MgSrAsI [R-3m]
functional: PET-OMat-S+D3(BJ) (machine-learned potential)
elastic constant C44: 10.67 GPa
Poisson's ratio (Hill average): 0.257

karrooite (Ti2MgO5) [Cmcm]
functional: DFT-PBEsol
energy of formation: -3.08 eV/atom
experiment: formation enthalpy -2509 kJ/mol (298 K, NIST-JANAF thermochemical tables)

BaSrCu3O5 [Amm2]
functional: r2SCAN+rVV10
volume: 13.9 Å³/atom

SnCd2SiAs4 [I-4]
functional: HSEsol+SOC
calculated smallest direct gap: 0.660 eV

V2SrBa2O8 [R-3m]
functional: DFT-PBEsol
lowest optical phonon at the zone centre (negative if imaginary): -50.75 cm⁻¹
mean electronic relative permittivity: 3.998
long-wavelength refractive index (mean over directions): 1.999
birefringence (extraordinary less ordinary index): 0.029

1T-PdSe2
functional: r2SCAN+D3(BJ)
volume: 19.7 Å³/atom
experiment: PdSe2 (Pbca): volume 21.20 Å³/atom (diffraction)

Sn4PtPd3 [Pm]
functional: GAM
remark: doubtful: it includes the strain energy of another functional's geometry
energy of formation: -0.38 eV/atom

CuAuRb2Se2 [C2/m], cell parameters taken from Cs2AuCuSe2
functional: DFT (r2SCAN)
static permittivity: 9.3